Calculations on K$_{4}$Si$_{23}$ in Pm$\bar{3}$n, #223 with r2SCAN yield an average volume per atom of 20.2 A^3/atom. Experimentally, it has a volume of 20.24 Å³/atom (diffraction).
Calculations on alpha-MnMoO$_{4}$ in C2/m, #12 with r2SCAN yield an average volume per atom of 14.1 A^3/atom. Experimentally, it has a volume of 14.23 Å³/atom (diffraction).
Calculations on demicheleite-(Br) (BiSBr) with LDA yield a computed band gap of 1.73 eV. Experimentally, it has an optical gap of 1.96 eV (optical absorption).
With r2SCANh, we obtain for hambergite (Be$_{2}$(BO$_{3}$)(OH)) a total (electronic + ionic) dielectric constant of 4.6.
With MS2, we obtain for AlAs a longitudinal sound velocity of 6.08 km/s, a S-wave velocity V$_{S}$ of 3.49 km/s and a Debye temperature of 404 K. In experiments on it, the longitudinal speed of sound is 5.7 km/s (approximate, derived from GaAs/AlAs superlattice line frequencies with elastic model, along growth axis, Raman folded acoustic phonons) and the Debye temperature is 417 K (sphalerite).
With PBEsol, we obtain for CaTi2O4-type MgCr$_{2}$O$_{4}$ an average volume per atom of 9.1 A^3/atom. As measured, MgCr2O4 (Fd-3m) has a volume of 10.33 Å³/atom (diffraction).
Calculations on BaFeF$_{4}$ in Cmc2$_{1}$, #36 with LDA yield an average volume per atom of 14.0 A^3/atom. Experiment gives it a volume of 15.33 Å³/atom (diffraction).
With r2SCAN+D4, we obtain for InTe in Fm-3m a heat of formation of -0.39 eV atom⁻¹. In the lab, InTe (I4/mcm) shows a formation enthalpy of -17.2 kcal/mol (298 K).
Calculations on Sn$_{2}$P$_{2}$Se$_{6}$ in P2$_{1}$/c, #14 with optB86b-vdW yield a heat of formation of -0.25 eV atom⁻¹.
Calculations on cubic perovskite CsCaCl3 in Pm-3m with HSEsol yield an a of 5.357 angstrom. As measured, it has a = 5.399 Å (cubic perovskite, 260 K, neutron powder diffraction).
With B3LYP, we obtain for auricupride (Cu$_{3}$Au) a compression modulus of 113 GPa. Experiment gives it a bulk modulus of 152 GPa.
With r2SCAN+rVV10, corrected for spin-orbit coupling, we obtain for chalcopyrite LiGaTe2 in I-42d a computed minimum direct band gap of 1.99 eV. Experiment gives it a band gap of 2.31 eV (chalcopyrite).